According to WC, orthorhombic Ca2Zn2PS2Cl (Imm2, orthorhombic) has a theoretical band gap of 0.64 eV.
At the HSE06 level, a (100) slab of monoclinic lithium barium gallium phosphide (LiBaGaP2) (C2/m, monoclinic) (5.4 Å thin film) shows a theoretical band gap of 1.52 eV.
Measurements on bulk CaI2 (P-3m1) find a band gap of 6.0 eV. At the rVV10 level, a sheet of CdI2-type CaI2 (P-3m1) (2 layers) shows a theoretical band gap of 3.58 eV.
In experiments on bulk TiCo (Pm-3m), the band gap is 0 eV (a metal, no gap). At the HISS level, the (100) surface of TiCo (Pnma) (5.2 Å film) shows a theoretical band gap of 0.00 eV.
According to GW (G0W0 from HSE06), monoclinic BiSbSi2O7 (C2, monoclinic) has a theoretical band gap of 4.14 eV.
Measurements on LiTaO3 (R3c) find an optical gap of 4.7 eV (near-stoichiometric ferroelectric LiTaO3, UV-visible-NIR absorption). At the PBEsol level, ferroelectric lithium metatantalate shows a theoretical band gap of 3.70 eV.
According to HSE03, a thin (10-10)-oriented layer of ScRuIn intermetallic (roughly 11 angstroms thick, using the ordered phase's crystallographic axes, outermost indium atoms replaced by cadmium) has a theoretical band gap of 0.00 eV.
According to HSE06, a (11-20) slab of hexagonal HfAuZn4 intermetallic (P6/mmm, hexagonal) (8.6 Å thin film) has a theoretical band gap of 0.00 eV.
According to HSE06, orthorhombic ordered LaPdSi0.5Ge1.5 (Amm2, orthorhombic) has a theoretical band gap of 0.00 eV.
According to HSE06, tetragonal zirconium platinum silicide (ZrPt7Si2) (I4/mmm, tetragonal) has a theoretical band gap of 0.00 eV.
According to LDA (VWN), a (0001) slab of rhombohedral Rh3In4 intermetallic (R-3m, rhombohedral) (7.2 Å thin film) has a theoretical band gap of 0.00 eV.
At the r2SCAN level, orthorhombic LaFeAl4 intermetallic (Pmma, orthorhombic) shows a theoretical band gap of 0.00 eV.
At the HISS level, the (11-20) surface of MgPt2Ga (P63/mmc) (10.6 Å film) shows a theoretical band gap of 0.00 eV.
At the r2SCAN+SOC level, the (001) surface of CaMgIn (Pnma) (4.4 Å film) shows a theoretical band gap of 0.00 eV.
According to HSE06, a (10-11) slab of rhombohedral silver zirconium chloride (Ag2ZrCl6) (R-3, rhombohedral) (10.9 Å thin film) has a theoretical band gap of 3.77 eV.
At the HISS level, a (110) slab of tetragonal Fe2Al intermetallic (I4/mmm, tetragonal) (10.1 Å thin film) shows a theoretical band gap of 0.00 eV.
According to HSE06, monoclinic Pb3S2Se (010) (P21/m, monoclinic) (6.3 Å thin film) has a theoretical band gap of 1.17 eV.
As measured, In0.6Al0.4P (alloy, P63mc) has a band gap of 2.23 eV (nanostructure, 300 K, photoluminescence). At the HSE06 level, monoclinic ordered In0.6Al0.4P (100) (C2, monoclinic) (9.0 Å thin film) shows a theoretical band gap of 0.64 eV.
According to HSEsol, a (001) slab of orthorhombic lanthanum palladium arsenide (La2PdAs) (Cmcm, orthorhombic) (4.4 Å thin film) has a theoretical band gap of 0.00 eV.
When SnSSe (alloy, P-3m1) is measured, the band gap is 1.59 eV (nanostructure, diffuse reflectance). According to rVV10, a sheet of SnSSe (C2/m) (1 layer) has a theoretical band gap of 0.72 eV.
At the HSEsol level, a (100) slab of tetragonal BaAg2Al2 intermetallic (P4/nmm, tetragonal) (6.9 Å thin film) shows a theoretical band gap of 0.00 eV.
At the HSE06 level, monoclinic Rb3RhClF5 (Cm, monoclinic) shows a theoretical band gap of 4.27 eV.
At the HISS level, a (110) slab of monoclinic ruthenium iron phosphide (RuFeP4) (P2/m, monoclinic) (7.3 Å thin film) shows a theoretical band gap of 0.22 eV.
At the SCAN+rVV10 level, CuZnAs (P63mc) shows a theoretical band gap of 0.00 eV.
At the HSE06 level, rhombohedral MoAl5 intermetallic (R32, rhombohedral) shows a theoretical band gap of 0.00 eV.
At the GW (G0W0 from r2SCAN) level, tetragonal potassium silver gold bromide (K4AgAuBr10) (P4mm, tetragonal) shows a theoretical band gap of 0.97 eV.
At the r2SCAN level, tetragonal Hg2ZnSTe2 (100) (I-4m2, tetragonal) (8.7 Å thin film) shows a theoretical band gap of 0.86 eV.
At the HSE06 level, orthorhombic Ga5NAs4 (100) (Imm2, orthorhombic) (5.8 Å thin film) shows a theoretical band gap of 1.16 eV.
At the HISS level, monoclinic Ga4SiO8 (001) (C2/m, monoclinic) (22.6 Å thin film) shows a theoretical band gap of 3.91 eV.
At the PBEsol level, orthorhombic Fe6Co6NiPd intermetallic (Amm2, orthorhombic) shows a theoretical band gap of 0.00 eV.
At the r2SCAN+D3(BJ) level, a (10-10) slab of hexagonal zirconium aluminum arsenide (Zr6AlAs2) (P-62m, hexagonal) (19.0 Å thin film) shows a theoretical band gap of 0.00 eV.
According to HSE06, orthorhombic ordered RbAuSe0.5Te0.5 (010) (Amm2, orthorhombic) (3.5 Å thin film) (remark: doubtful: the cells may differ in a second way, such as a distortion that only some of them made, so their differences needn't come from the stated change) has a theoretical band gap of 2.20 eV.